ZrSnO4, sheet / AM05 / E_vac − E_CBM 5.6 eV
RuCo₂NiSi₈ (Pmmm, No. 47), [010]–[100] shear strain: +1.2% / r²SCAN / calculated band gap 0.0 eV
SrSe₂ (I4/mmm, No. 139) / DFT-LDA (remark: without LO-TO splitting) / highest optical phonon frequency at Γ 242 cm⁻¹
C40 tungsten disilicide, -1.2% (0001) biaxial strain / GGA-PBE / V/N 13 Å3/atom; vs experimental value: unstrained WSi2 (I4/mmm): volume 13.48 Å³/atom (diffraction)